Calculated properties

PET-OMat-S (machine-learned potential) run on C2Si (space group P3m1) finished: average volume per atom = 9.0 Å3/atom
rigid-ion Morse (force field) run on SnZn4SiO8 (space group F-43m) finished: average volume per atom = 10.5 Å3/atom
GGA-PBEsol run on B2 platinum manganese (remark: not the ground state) finished: average volume per atom = 14.6 Å3/atom; vs observed: MnPt (P4/mmm): volume 14.66 Å³/atom (diffraction)
SevenNet-l3i5+D3(BJ) (machine-learned potential) run on GaInO3 (space group R3), R3 ordered phase, 88% dissimilar pairs finished: average volume per atom = 11.4 Å3/atom; vs observed: GaInO3 (P63/mmc): volume 11.42 Å³/atom (diffraction)